C3H6N10Se3 in P1, No. 1 (at a pressure of 2 GPa) was studied in DFT (r2SCAN), where its theoretical minimum direct band gap equals 0.470 eV.
Cs2SnCl2At2 in I4/mmm was studied in DFT-PBEsol, where its theoretical minimum direct band gap equals 1.313 eV.
WS2 (tungsten disulphide) in P-6m2, No. 187 (at a pressure of 4.5 GPa) was studied in HSEsol, where its theoretical minimum direct band gap equals 2.541 eV and its hole eff. mass (directional harmonic avg.) equals 0.714 m0. As measured, WS2 (P63/mmc) at ambient pressure has a smallest direct gap of 2.0 eV (300 K, A exciton transition energy, exciton binding not added). As measured, WS2 (single layer, P63/mmc) has a hole mass of 0.4 m_e (monolayer, film, 110 K, ARPES).
ZnTiF6 in Fm-3m was studied in evGW0@r²SCAN (remark: doubtful: the step to a band edge, which was taken from another method's bands, may not hold here), where its theoretical minimum direct band gap equals 9.986 eV.
Within DFT (r2SCAN), Mg3N2 (magnesium nitride) in R-3c, No. 167 is found to have a theoretical minimum direct band gap of 1.850 eV. In experiments on Mg3N2 (anti-bixbyite, Ia-3), the band gap is 2.8 eV.
Within hybrid DFT (HSE06), Ca2 Mo1 N4 Sr1 in Pmn2_1, No. 31 (at a pressure of 2 GPa) is found to have a theoretical minimum direct band gap of 3.776 eV.
Within HSE06+D3, beta-PbO in Pbcm is found to have a theoretical minimum direct band gap of 3.464 eV and a hole eff. mass (directional harmonic avg.) of 4.322 m0. Measurements on PbO (P4/nmm) find a smallest direct gap of 2.84 eV (300 K, optical absorption).
Within HSEsol, Al2 As1 In4 P5 in P3m1, No. 156 (under biaxial strain of +1.6% in the (0001) plane) is found to have a theoretical minimum direct band gap of 1.438 eV.
Ag2 Cu1 Fr1 Te2 in C2/m, No. 12 was studied in DD-RSH-CAM, where its theoretical minimum direct band gap equals 3.745 eV.
Within hybrid DFT (HSE06), CaMgO2 in Pmmn is found to have a theoretical minimum direct band gap of 5.916 eV and a hole eff. mass (directional harmonic avg.) of 0.904 m0.
C6H15N3O7 in P2_1, No. 4 (at a pressure of 1.5 GPa) was studied in DFT (LDA), where its theoretical minimum direct band gap equals 3.649 eV.
Within GLLB-SC, ZnTe in F-43m (+1.12% shear strain between [110] and [001]) is found to have a theoretical minimum direct band gap of 1.814 eV. Experimentally, unstrained ZnTe (F-43m) has a band gap of 2.26 eV.
As3 F3 In2 Sc2 in C2, No. 5 (in the Sc2In2P3F3 lattice) was studied in hybrid DFT (HSE06), where its theoretical minimum direct band gap equals 0.806 eV and its median of the energy distribution of optical transitions equals 3.583 eV.
Within DFT (r2SCAN), P14 Sn1 Zn1 in Pnma, No. 62 (uniaxially strained by +3% along [010]) is found to have a theoretical minimum direct band gap of 1.290 eV. Measurements on unstrained P14 Sn1 Zn1 (Pnma) find a band gap of 1.6 eV.
Br2 Ca2 Hg1 O2 in C2/m, No. 12 was studied in MS2, where its theoretical minimum direct band gap equals 3.739 eV.
Be1 Cu1 Ga1 S3 in Cc, No. 9 was studied in DD-r²SCANH, where its theoretical minimum direct band gap equals 3.082 eV.
C26H18N4Ni in Cmc2_1, No. 36 (at a pressure of 6 GPa) was studied in hybrid DFT (HSE06), where its theoretical minimum direct band gap equals 1.758 eV and its hole eff. mass (directional harmonic avg.) equals 1.221 m0.
Within HSE06@PBE, HfWO5 in Pm (+2% biaxial strain in the (001) plane, other dimensions held) is found to have a theoretical minimum direct band gap of 3.365 eV.
C2 Cu2 N2 Se1 Te1 in P3m1, No. 156 was studied in hybrid DFT (HSE06), where its theoretical minimum direct band gap equals 2.279 eV and its median of the energy distribution of optical transitions equals 6.090 eV.
Within evGW@r²SCAN, C10H8BrN3O2 in P2_1/m, No. 11 (under biaxial strain of -1% in the (001) plane) is found to have a theoretical minimum direct band gap of 5.629 eV.
C4H8N10O8 in P-1, No. 2 (under biaxial strain of -3% in the (001) plane) was studied in DFT (r2SCAN), where its theoretical minimum direct band gap equals 2.948 eV.
Within hybrid DFT (HSE06), Sn3HfSSe7 in Cm (+1% uniaxial strain along [010]) is found to have a theoretical minimum direct band gap of 0.999 eV.
Within vdW-DF3-opt2, Se1 Te1 Zr1 in I2_12_12_1, No. 24 (uniaxially strained by -0.5% along [010]) is found to have a theoretical minimum direct band gap of 1.440 eV.
C3H12GaN in R3m, No. 160 (at a pressure of 8 GPa) was studied in vdW-DF3-opt1, where its theoretical minimum direct band gap equals 5.345 eV.